First-principles data

We ran PBE+D3(BJ) on InGaSe2 in P-3m1 (remark: without LO-TO splitting) and found that its highest phonon wavenumber at q = 0 (without LO–TO splitting) is 264 cm-1.
We ran r2SCAN on NaSb in P21/c (-1.6% biaxial strain parallel to (100)) and found that its lattice parameter a is 6.822 angstrom, its lattice parameter b is 6.235 angstrom, its unit-cell edge length c is 12.28 angstrom, its density is 4.121 g/cm^3, its mean distance to the closest neighbouring atom is 3.027 angstrom and its smallest first-neighbour distance of sodium is 3.194 angstrom. As measured, NaSb (P21/c) has a = 6.8, b = 6.34, c = 12.48 Å (experimental cell quoted from Crystal Structures 1, on the paper's own axes). As measured, unstrained NaSb (monoclinic, P21/c) has a density of 4.03 g/cm³ (calculated density).
We ran PBEsol on In2O3 in C2/c and found that its density is 5.248 g/cm^3, its mean distance to the closest neighbouring atom is 2.087 angstrom, its lattice parameter a is 10.08 angstrom, its lattice parameter b is 6.581 angstrom, its unit-cell edge length c is 5.893 angstrom and its β (conventional cell) is 116.0 °. Experiment gives In2O3 (Ia-3) a density of 7.12 g/cm³ (bulk).
When Ta2TiRuO8 in P2/m is calculated with SevenNet-l3i5 (machine-learned potential), the softest optical mode frequency at q = 0 (negative if unstable) is 59.97 cm-1.